Simulation summary

compound  space group  case  functional  remark  result  experimental value
Al3Sr2Ge  P-6m2, No. 187  -  revTPSS  -  density of electronic states g(E) within roughly 0.2 eV on either side of the Fermi level 0.477 states/eV per atom  -
CdAg2SiS4  I-42m, No. 121  -  r2SCAN+D3(BJ)-ATM+SOC  -  formation energy from the elements -0.61 eV/atom  -
ordered BaMg0.5Cd1.5Ge2  C222, No. 21  -1% (001) biaxial strain  r2SCAN  -  lowest optical-branch frequency at the BZ center (negative for an imaginary mode) 40.07 1/cm  -
In2ScLaN4  C2/m, No. 12  at the lattice parameters of YScIn2N4  HSE06  -  theoretical Eg (direct) 2.796 eV  -
RuIr2Ba  R3m, No. 160  -  HSE06  -  theoretical band gap Eg 0.00 eV  -
AgMgRbTe2  I-4m2, No. 119  -  r2SCAN  without LO-TO splitting  ω_max(Γ) 251 1/cm  -
ZnRh2Si  P4/mmm, No. 123  at the lattice parameters of Rh2ZnAl  r2SCAN  -  nearest-neighbor distance averaged over all atoms 2.546 Å; avg. NN distance at the Si site (8 neighbors) 2.511 Å  -
BaCaGa4O8  Imm2  at 10 GPa  r2SCAN  -  average volume per atom 12.8 Å³/atom  BaCaGa4O8 (Imm2) at ambient pressure: volume = 14.01 Å³/atom (293 K, diffraction)